At the SOGGA11 level, Ti4AuC2As (P-6m2) (+1.5% uniaxial strain along [11-20]) shows an average volume per atom of 14.0 Å3/atom.
At the MACE-MPA-0 (machine-learned potential) level, Ta6Zr6PdPt3 (R3) shows a Hill shear modulus of 56.40 GPa, a Hill-averaged Young's modulus of 152.8 GPa, an elastic stiffness coefficient c11 of 249.7 GPa, an elastic stiffness coefficient c12 of 135.1 GPa, an elastic stiffness coefficient c13 of 146.0 GPa and an elastic stiffness coefficient c33 of 225.1 GPa.
According to HSE06+D3(BJ), C8H7BrO2Ru (P-1) has a calculated band gap of 3.75 eV.
According to RPA@r2SCAN, TaAg (P4/mmm) has an enthalpy of formation of 0.42 eV atom⁻¹.
According to r2SCAN, Sn2Pb3Si3 (Amm2) has an enthalpy of formation of 0.30 eV atom⁻¹.
According to HSE06, Ta3W2 (I4/mmm) has a bulk modulus K of 242 GPa. Measurements on Ta0.6W0.4 (alloy, Im-3m) find a bulk modulus of 237.9 GPa (298 K, ultrasonic pulse superposition).
According to WC, Na3SbTe4 (C2/m) (using the Ag3SbTe4 cell parameters) has a near-Fermi-level density of states (DOS, window half-width ≈ 0.2 eV) of 0.888 states/eV per atom.
According to r2SCAN, Na2LaYTe4 (P2/m) has a calculated smallest valence-to-conduction band gap at the same k-point of 1.702 eV.